Computed values

Compound  Symmetry  expt.  Method  Atomic volume [Å³/atom]
monoclinic ReHfSr₂O₆  P2₁/c, monoclinic  -  r2SCAN  13.1
orthorhombic PbNaF₃  Cmcm, orthorhombic  -  r2SCAN  14.9
FeGeO3(OH)  Pm  -  r2SCAN+U  8.8
orthorhombic PaCs₂F₇  Pmmn, orthorhombic  PaCs2F7 (C2/c): volume = 18.07 Å³/atom (100 K, diffraction)  r2SCAN+rVV10  21.8
Sn2SbSe2I3  Cmc21  -  r2SCAN+rVV10  33.1
cubic CuLiRb₂Cl₆  Fm3̄m, cubic  -  r2SCAN+rVV10  23.4
hexagonal Re₃Ta₃SiB₂  P6̄2m, hexagonal  -  r2SCAN  13.4
tetragonal In₃Au₂CuHf₃  I4̄m2, tetragonal  -  r2SCAN  21.3
hexagonal Hg₂O  P6₁22, hexagonal  -  r2SCAN+rVV10  18.9
tetragonal GaNi₂LaGe  I4mm, tetragonal  -  r2SCAN  17.5
monoclinic Mn₅O₈  C2/m, monoclinic  volume = 10.42 Å³/atom (diffraction)  HSE06  10.4
tetragonal MnNaRb₂Br₆  I4/m, tetragonal  -  r2SCAN+U  31.7
tetragonal PdCs₂I₆  I4/mmm, tetragonal  -  r2SCAN+rVV10  40.5
triclinic Re₃MnLiO₁₂  P1, triclinic  -  r2SCAN+U  21.3
triclinic MnCuF₄  P1̄, triclinic  -  r2SCAN  12.1
monoclinic PtI₃Cl  Cc, monoclinic  -  r2SCAN+rVV10  33.3
tetragonal Al₃Ni₃Si₄  I4mm, tetragonal  -  r2SCAN  13.5
orthorhombic TiK₂O₃  Cmcm, orthorhombic  -  HSE06  16.0
IrSn  Pm-3m  IrSn (P63/mmc): volume = 19.05 Å³/atom (diffraction)  PBE  17.8
ScZrAl2  R3m  -  r2SCAN  19.3
elpasolite YNaCs₂F₆  Fm3̄m, cubic  -  r2SCAN+rVV10  17.9
monoclinic TaPrBa₂O₆  C2/m, monoclinic  -  HSE06  16.0
rhombohedral ZrU₄C₃  R3̄m, rhombohedral  -  r2SCAN  15.2
trigonal In₂Zn₃K₄Sb₃  P3m1, trigonal  -  r2SCAN+rVV10  32.1